When the (110) surface plane of tetragonal NiCoZr<sub>2</sub>Sb<sub>2</sub> (I-42d, No. 122) (4.3 Å film) is calculated with HISS, the computed band gap is 0.0 eV.
When cubic CuScCaSrO<sub>6</sub> (F-43m, No. 216) is calculated with LDA+U, the density of states within about 0.4 eV of the Fermi level is 0.463 states/eV per atom.
We ran HSE06 on the (100) surface of NiZn13 (C2/m) (10.4 Å film) and found that its work function is 4.5 eV.
We ran r2SCAN on the (010) surface plane of monoclinic InHgCuTe<sub>3</sub> (Cm, No. 8) (6.7 Å film) and found that its ionization energy is 4.9 eV.
We ran MS-B86bl on LiRuF6 (P312) and found that its largest spin moment on one atom is 2.129 μB.
We ran PBEsol on the (100) surface plane of tetragonal Bi<sub>2</sub>Sc<sub>2</sub>La<sub>2</sub>P (I4/mmm, No. 139) (12.1 Å film) and found that its surface energy is 0.8 J/m2.
When triclinic Hg<sub>2</sub>CdSeO<sub>6</sub> (P-1, No. 2) is calculated with HSE06, the lattice constant a is 6.904 Å, the lattice constant b is 7.218 Å and the lattice constant c is 7.651 Å. When Hg2CdSeO6 (P-1) is measured, a = 6.91, b = 7.179, c = 7.456 Å (diffraction, on the paper's own axes).
When rhombohedral HgCd<sub>6</sub>Se<sub>7</sub> (R3m, No. 160) is calculated with PBEsol, the computed gap between filled and empty levels is 0.088 eV.